V2S3 (P-1) by DFT (r2SCAN) -> volume per atom 17.2 Å³ per atom
Be4Si2O7(OH)2 (Cmc21) by DFT (r2SCAN) -> volume per atom 8.9 Å³ per atom [experiment: volume 8.94 Å³/atom (diffraction)]
thallium vanadium oxide Tl2V8O21 (C2/m, No. 12) by DFT (r2SCAN) -> volume per atom 13.1 Å³ per atom
PtGeS (Pca2_1, No. 29) by DFT (r2SCAN) -> volume per atom 17.1 Å³ per atom
cubic yttrium oxyfluoride (F-43m, No. 216) by DFT (r2SCAN) -> volume per atom 13.0 Å³ per atom [experiment: YOF (R-3m): volume 13.10 Å³/atom (diffraction)]
Sr2MgGe2O7 (P-42_1m, No. 113) by DFT (r2SCAN) -> volume per atom 14.8 Å³ per atom
Ag2CdSiSe2S2 (C2) by DFT (r2SCAN) -> volume per atom 23.9 Å³ per atom
lanthanum uranium oxide La6UO12 (R-3, No. 148) by DFT (r2SCAN) -> volume per atom 16.7 Å³ per atom [experiment: volume 16.62 Å³/atom (diffraction)]
phosphorus (P) (Pm, No. 6) by r²SCAN+rVV10 -> volume per atom 24.7 Å³ per atom [experiment: P (Cmce): volume 19.03 Å³/atom (293 K, diffraction)]
aluminum tungsten oxide AlWO4 (C2/m, No. 12) by r²SCAN+U -> volume per atom 9.9 Å³ per atom [experiment: volume 9.78 Å³/atom (diffraction)]
yttrium aluminum carbide YAlC (Cmcm, No. 63) by r²SCAN+rVV10 -> volume per atom 16.3 Å³ per atom
CaHf(BO3)2 (R-3) by DFT (r2SCAN) -> volume per atom 11.2 Å³ per atom